DFT results

| Formula | Space group | Case | Method | Volume per atom [Å³ per atom] | measured |
|---|---|---|---|---|---|
| trigonal Sn2 Ti1 W1 | No. 164 | - | DFT (r2SCAN) | 23.8 | - |
| trigonal Al1 N3 Ti2 | No. 164 | - | DFT (r2SCAN) | 10.0 | - |
| rhombohedral Co3 O14 Ti1 Y4 | No. 166 | - | r2SCAN+U | 11.0 | - |
| monoclinic Ba2 Mo1 Pd1 Te4 | No. 11 | - | DFT (r2SCAN) | 33.9 | - |
| Nb5N2 | C2221 | - | DFT (r2SCAN) | 14.3 | - |
| orthorhombic Fe1 Li1 S1 Se1 | No. 24 | - | r2SCAN+rVV10 | 20.9 | - |
| rhombohedral Co1 Ga1 Ni6 | No. 166 | - | DFT (r2SCAN) | 10.8 | - |
| Mn2CuBe7Al2 | R-3m | - | DFT (r2SCAN) | 9.9 | - |
| trigonal Mo4 O14 Tc1 | No. 156 | - | r2SCAN+U | 16.4 | - |
| monoclinic Bi2 S5 Si1 | No. 4 | - | r2SCAN+rVV10 | 25.9 | - |
| beta-Nb2N | P-31m | - | DFT (r2SCAN) | 13.5 | - |
| BaMnTaO5 | P-1 | - | r2SCAN+U | 13.7 | - |
| orthorhombic Ge1 Sn1 Zr1 | No. 63 | - | DFT-PBEsol | 22.0 | - |
| monoclinic Cr2 S1 Se2 | No. 15 | - | r2SCAN+rVV10 | 18.8 | - |
| triclinic Ca2 Cu1 Li1 Ni6 O16 | No. 1 | - | r2SCAN+U | 11.8 | - |
| CrP2O7 | P21/c | - | r2SCAN+U | 12.2 | - |
| rhombohedral Co1 Ge1 S4 | No. 166 | - | r2SCAN+rVV10 | 17.3 | - |
| RbLiFe2O4 | P-62c | - | r2SCAN+U | 15.8 | - |
| orthorhombic Cu2 Ga2 O5 | No. 33 | - | DFT (r2SCAN) | 10.0 | - |
| Ge2MoO6 | C2/c | - | r2SCAN+U | 13.2 | - |
| B2S3 | Cc | - | DFT (r2SCAN) | 39.0 | B2S3 (P21/c): volume = 20.04 Å³/atom (diffraction) |
| orthorhombic Bi1 Ir1 O5 Y1 | No. 62 | - | r2SCAN+rVV10 | 14.1 | - |
| tetragonal Ge1 Li8 N2 O3 | No. 119 | - | DFT (r2SCAN) | 8.4 | - |
| rhombohedral Al1 N6 Ta3 | No. 148 | - | r2SCAN+rVV10 | 10.9 | - |
| TiVMn3Sn | P3m1 | - | DFT (r2SCAN) | 15.3 | - |
| monoclinic Ba1 Ga2 Se5 Sr1 | No. 15 | - | DFT (r2SCAN) | 28.7 | - |
| hexagonal Mn3 Si1 Zr2 | No. 194 | no spin | DFT (r2SCAN) | 14.2 | - |
| orthorhombic Ir1 Pt1 Sb1 Si1 Sn1 | No. 36 | - | r2SCAN+rVV10 | 19.2 | - |
| hexagonal As7 Fe6 Mg2 Ni6 | No. 174 | - | DFT (r2SCAN) | 13.7 | - |
| monoclinic Nb2 Se1 | No. 12 | - | DFT (r2SCAN) | 18.8 | volume = 18.51 Å³/atom (diffraction) |
| ZrNiAg2 | Pmmn | - | DFT (r2SCAN) | 17.0 | - |
| rhombohedral Al1 Cu3 P2 | No. 166 | - | r2SCAN+rVV10 | 14.5 | - |